| Formula | Symmetry | Case | experiment | Theory | Remark | Result |
|---|---|---|---|---|---|---|
| Hf₃NbO₈ | #115 | -1.6% biaxial strain parallel to (110) | - | PBE | - | strain energy 7.471 meV/atom; average in-plane stress (σ_xx + σ_yy)/2 (tensile > 0) -6.634 GPa |
| W₆NiZn | #200 | - | - | PBE | - | calculated band gap 0.00 eV |
| rock-salt ZnO | Fm-3m | - | ZnO (hexagonal, P63mc): band gap 3.35 eV | GW (G0W0 from PBE) | - | calculated E_g (direct) 2.972 eV |
| wurtzite aluminium nitride | - | shear strain of +1.12% between the [11̄00] and [0001] directions | - | PBE | - | strain energy 0.467 meV/atom; tangential stress 1.258 GPa |
| Cd₃ZnSe₃Te | #156 | - | - | PBE | - | reciprocal of the direction-averaged inverse hole effective mass 0.209 m_e |
| sodium iron trifluoride | #63 | - | NaFeF3 (Pnma): ordered moment 4.242 μB (for Fe, powder neutron diffraction) | PBE | - | maximum local spin moment 3.563 Bohr magnetons |
| cuprite (dicopper oxide) | - | -1.2% biaxial strain parallel to (001) | unstrained Cu2O (cuprite, Pn-3m): band gap 2.1 eV | LDA | - | calculated band gap 0.57 eV |
| Ce₃ZrO₈ | #15 | +1.2% biaxial strain parallel to (010) | - | PBEsol | - | lattice constant a 10.76 Å; lattice constant b 10.64 Å; c-axis lattice parameter 5.408 Å; theoretical density 6.861 g/cm^3; mean distance to the closest neighbouring atom 2.194 Å; min. O–1NN distance 2.082 Å |
| Ge₂Sn₂S₃Se | #6 | 2 GPa | - | optB88-vdW | - | volume per atom 23.9 Å^3/atom |
| Fe₂Se₃O₉ | #176 | uniaxial strain ε = +3% along [0001] | unstrained Fe2Se3O9 (P63/m): volume 14.04 Å³/atom (293 K, diffraction) | PBEsol | not the ground state | volume per atom 14.4 Å^3/atom |
| CoPd₂Si₆ | #71 | - | - | LAK | - | calculated band gap 0.00 eV |
| ordered Mg₀.₅Zn₀.₅O | #25 | ordered, space group Pmm2 | - | SevenNet-l3i5 (machine-learned potential) | - | volume per atom 12.3 Å^3/atom |